Simulation summary

We ran GGA-PBE on a bismuth dopant on an antimony site in AlGa2As2Sb (Cm) (substitution level 1/6) and found that its a is 13.86 angstrom, its cell length b is 4.183 angstrom, its c lattice constant is 5.905 angstrom, its average distance from the impurity site to the 4 nearest atoms is 2.717 angstrom and its relative change in volume per atom is 0.553 %.
We ran r²SCAN+D3(BJ) on a chlorine dopant on a sulfur site (site 1 of 2) in Pt4S2Se3Te3 (P3m1) (doped with 16.7% chlorine) and found that its density of states within about 0.4 eV of the Fermi energy is 0.316 states/eV per atom.
We ran vdW-DF-cx on Mo3VTe4S4 (Pm) and found that its density of states within about 0.4 eV of the Fermi energy is 0.413 states/eV per atom.
We ran GGA-PBE on an antimony dopant on a silicon site (next to 6 Ni and 3 V) in NiVSi (P-62m) (doped with 11.1% antimony) (remark: not the ground state) and found that its a is 5.999 angstrom, its c lattice constant is 3.672 angstrom, its average distance from the impurity site to the 9 nearest atoms is 2.541 angstrom and its relative change in volume per atom is 3.312 %.
We ran r²SCAN on the (010) surface plane of D011 nickel trialuminide (7.3 Å thick) and found that its density of states within about 0.2 eV of the Fermi energy is 0.439 states/eV per atom.
We ran RPBE on AlGaSc2In2N6 (Cm) (remark: doubtful: it includes the strain energy of another functional's geometry) and found that its formation enthalpy is -0.61 eV/atom.
We ran PBE+D3(BJ) on a two-dimensional structure of AlCuI4 (C2/m) (3-layer) and found that its VBM depth below vacuum is 4.73 eV.
When a neutral Ge-on-Si antisite (next to 3 Ge, 2 Si and 5 W) in W2GeSi3 (Amm2) (36-atom cell, from the pure elements) is calculated with GGA-PBE, the defect formation energy is 0.69 eV.
We ran rev-vdW-DF2 on a two-dimensional structure of α-platinic oxide (P-3m1) (layer count 1) and found that its VBM depth below vacuum is 7.24 eV.
When Al2Ga3As2Sb3 (R3m) is calculated with PET-MAD-S 1.6 (machine-learned potential) (remark: without LO-TO splitting), the highest phonon wavenumber at q = 0 (without LO–TO splitting) is 362 1/cm.
When 4H-carborundum is calculated with GFN1-xTB (tight binding), the atomic volume is 11.3 Å3/atom. Experiment gives SiC (24-layer polytype, R3m) a volume of 10.37 Å³/atom (diffraction).
We ran SevenNet-l3i5 (machine-learned potential) on Al2InGaTe3Se (Immm) (remark: doubtful: the cell and its end members may not have kept one structure) and found that its formation energy referenced to the Immm phases of In3GaTe3Se and Al3GaTe3Se is 31.18 meV per atom.
We ran GGA-PBEsol on Au4In7Sb (Amm2) and found that its a is 4.648 angstrom, its cell length b is 9.326 angstrom and its c lattice constant is 13.09 angstrom.
We ran DFT-LDA on a neutral Be vacancy (site 2 of 3) in Be3Cu (C2/m) (24-atom cell) and found that its density of states within about 0.4 eV of the Fermi energy is 0.179 states/eV per atom.
When the (001) surface plane of CaC2-type barium dioxide (16.9 Å thick) is calculated with LAK, the electron affinity is 1.80 eV.
We ran r²SCAN on the (110) surface plane of bcc elemental tantalum (13.9 Å thick) and found that its vacuum work function is 4.82 eV. Measurements on the (110) surface of Ta (Im-3m) find a work function of 4.8 eV (bcc, (110) face).